Simulation summary

Within r²SCAN+D4, Ge3Si2Te5 in Cm is found to have a calculated electronic band gap of 0.3 eV. Within r2SCAN, hexagonal CaZnOSe in #186 is found to have an enthalpy of formation of -2.0 eV/atom. Within r2SCAN, Si: the Si(001) surface with 2 N, 1 O and 1 H added, and 1 Si removed, structure 83b3d5 is found to have an energy change from the start of -0.09 eV. Within r2SCAN, Ag2ZnI4 in Fd-3m is found to have a V/N of 33 Å³/atom. Sr2PdAu in P21/m was studied in r2SCAN, where its magnetic moment per atom equals 0.0 μB/atom. K2PdF4 in P4/mmm (no spin) was studied in r²SCAN+rVV10, where its V/N equals 18 Å³/atom. a 10-µm-thick 2H-BP drift layer doped to 1 × 10¹⁶ cm⁻³ was studied in PBEsol, where its formation energy relative to the binaries equals 7.2 meV per atom. a (100)-oriented tetragonal Cu$_{2}$CdI$_{4}$ surface in #121 was studied in r²SCAN+rVV10, where its surface energy σ equals 0.2 J/m^2. Within r2SCAN, SrBi2O6 in P-31m is found to have a V/N of 16 Å³/atom. Measurements on it find a volume of 15.77 Å³/atom (diffraction). Within PET-MAD (on structures that it relaxed, not DFT), a (0001)-oriented rhombohedral PtGaAl surface in #166 is found to have a MLIP activation barrier E$_{a}$ for H$_{2}$ dissociation from the gas phase at MLIP-optimized geometries of 0.81 eV. a +0.5% strained surface of H$_{2}$N–Si(NH)–CH$_{2}$–Si–F dimers was studied in VASP (PBE, initial state), where its Si 2p CLS (left atom) equals 0.09 eV and its right-atom Si 2p core level shift equals 0.81 eV. tetragonal BaGdSb in #139 was studied in r²SCAN+rVV10, where its enthalpy of formation equals -1.1 eV/atom. Within our DFT code (r²SCAN), ZnTe, doped with 10^19.3 cm⁻³ As, grown at 500 °C with anion share 0 (remark: in holes, at the solubility limit) is found to have a log10 of the maximum achievable doping in cm⁻³ of 19.61. Within HSE06, tetragonal LiSrAsS$_{4}$ in #82 is found to have a calculated lowest direct bandgap of 2.08 eV. tetragonal TlBiO$_{2}$ in #119 was studied in r²SCAN+rVV10, where its ρ equals 9.15 g/cm³, its formation energy ΔE$_{cp}$ relative to the most competing phases equals 76 meV per atom and its E$_{coh}$ equals 3.68 eV/atom. Within r2SCAN, rhombohedral Nd$_{4}$HfTi$_{3}$O$_{14}$ in #166 is found to have a modulus of rigidity (G) of 101 GPa and a Young's modulus of 259 GPa. Within r²SCAN+rVV10, a neutral Cd monovacancy (VCd) in tetragonal CdAl$_{2}$Se$_{4}$ in #121 (Cd-rich limit) is found to have a formation energy of 2.8 eV. Within r2SCAN, a (111)-oriented tetragonal ZrGa$_{2}$ surface in #129 is found to have a work function Φ of 4.4 eV. Within r2SCAN, hexagonal ZrCuAuSn in #186 is found to have an enthalpy of formation of -0.4 eV/atom. Within r2SCAN, monoclinic Li$_{3}$AlTe$_{3}$ in #6 is found to have an enthalpy of formation of -1.0 eV/atom. Within r²SCAN+rVV10, a (01$\bar{1}$1)-oriented trigonal BaAlGeH surface in #156 (remark: may be polar) is found to have a surface energy σ of 1.0 J/m^2. Within our DFT code (PBEsol), Cu: the Cu(111) surface with 1 F and 2 S added, structure 42935e is found to have an energy change from the start of -0.29 eV. Sb solute in Cu under +0.6 GPa at T = 350 °C was studied in our DFT code (LDA) (remark: positive pressure is hydrostatic tension), where its vacancy–solute binding energy equals 0.592 eV, its lattice relaxation volume of the solute equals 11.0 Å^3, its attempt frequency ν$_{0}$ equals 3.57 THz and its solute diffusion coefficient as log₁₀ D (D in cm²/s) equals -15.25. Within r²SCAN+rVV10, a (11$\bar{2}$0)-oriented trigonal CuScS$_{2}$ surface in #156 is found to have a surface energy σ of 0.9 J/m^2.